First-principles data

DFT (PBEsol) gives BaLiAgGeSe$_4$ in I$\bar{4}$ (+3% uniaxial strain parallel to [001]) a lowest optical phonon at the zone centre (negative if imaginary) of 38.34 cm⁻¹.

PBE+U gives Sr$_3$Nb$_2$CrO$_9$ in P$\bar{3}$m1 a magnetic moment of 0.1 μB/atom.

r2SCAN+rVV10 predicts that 1T-titanium(IV) selenide (-1.6% isotropic strain within the (0001) plane) has a density of states within about 0.2 eV of the Fermi level of 0.220 states/eV per atom, a mean Fermi velocity of 3.918 10⁵ m/s, an energy relative to the unstrained cell of 5.878 meV/atom and a mean in-plane stress, positive in tension of -2.451 GPa.

HSEsol predicts that spinel cadmium selenochromite in Fd$\bar{3}$m has a largest spin moment on one atom of 3.141 μB.

optB88-vdW predicts that Mg$_5$LaY$_4$ in P4/mmm has a volume of 28 Å³/atom.

PET-OMat-S (machine-learned potential) gives CoGe2TeO6 in Fm-3m a volume of 12 Å³/atom.

SCAN gives Al$_4$C$_2$Sn in R3m a density of states within about 0.2 eV of the Fermi level of 0.205 states/eV per atom.

HSE03 gives HfS2 in Pa-3 a calculated smallest direct gap of 1.323 eV.

rVV10 gives aluminium antimonide in P4/mmm (using the GaSb cell parameters) a density of states within about 0.2 eV of the Fermi level of 0.504 states/eV per atom.

rev-vdW-DF2 predicts that SnGeO$_4$ in Pnc2 (+1.5% isotropic strain within the (001) plane) has an electron effective mass of 0.16 m_e.

r2SCAN meta-GGA gives a 2D sheet of VReS4 an electron effective mass of 0.53 m_e.

DFT (PBEsol) gives ZrNiSi2 in Pmn21 (+1% biaxial strain in the (001) plane, other dimensions held) a density of states within about 0.2 eV of the Fermi level of 0.284 states/eV per atom, an energy relative to the unstrained cell of 3.296 meV/atom and a mean in-plane stress, positive in tension of 3.799 GPa.

DFT (PBE) gives PbSiGe$_2$ in Cm (P1 site ordering, fraction of unlike pairs = 50%) a volume of 27 Å³/atom.

HSE06 hybrid DFT predicts that Pb2GeSiO8 in Cmm2 (+1.5% biaxial strain in the (010) plane, other dimensions held) has a calculated band gap of 0.9 eV.

DFT (PBE) predicts that ZnSiAsSb in R3m (-0.5% isotropic strain within the (0001) plane) has a volume of 25 Å³/atom.

MS2 predicts that TaIr3 in Pm-3m (on the lattice of CrIr3) has a density of states within about 0.2 eV of the Fermi level of 0.292 states/eV per atom and a mean Fermi velocity of 7.104 10⁵ m/s.

DFT (PBEsol) predicts that a sheet of Bi$_4$Te$_3$Se$_3$ has an electron affinity of 4.9 eV.

r2SCAN meta-GGA gives ZrTa3Nb4N8 in P3m1 (at 9 GPa) a change in volume of -2.543 %.

rSCAN gives a sheet of AuAlSe$_2$ (+1.5% in-plane biaxial strain) (remark: doubtful) an ionization potential of 5.6 eV.

DFT (PBEsol) predicts that SnGeTe2 in R3m (-2% biaxial strain in the (0001) plane) has a strain normal to the (0001) plane of 2.138 %.

rigid-ion Morse (force field) gives tetragonal calcium titanium trioxide perovskite (+2.25% uniaxial strain parallel to [100]) a volume of 11 Å³/atom. Measurements on unstrained CaTiO3 (I4/mcm) find a volume of 11.76 Å³/atom (298 K, diffraction).

r2SCAN meta-GGA gives Pd$_2$GeSi in P4mm a lattice constant a of 3.449 Å, a lattice constant c of 5.045 Å, a density of 8.678 g/cm³, a mean distance to the nearest neighbour of 2.495 Å, a shortest distance from Ge to its first shell of neighbours of 2.486 Å and a longest distance from Ge to its first shell of neighbours of 2.601 Å.

RPBE predicts that cubic SrTiO3 in Pm-3m (-4.5% biaxial strain in the (111) plane, other dimensions held) has a hole mass (harmonic mean over directions) of 1.117 m_e.

DFT (PBEsol) gives BaPbSn2O6 in P4/mmm a formation energy of -1.9 eV/atom.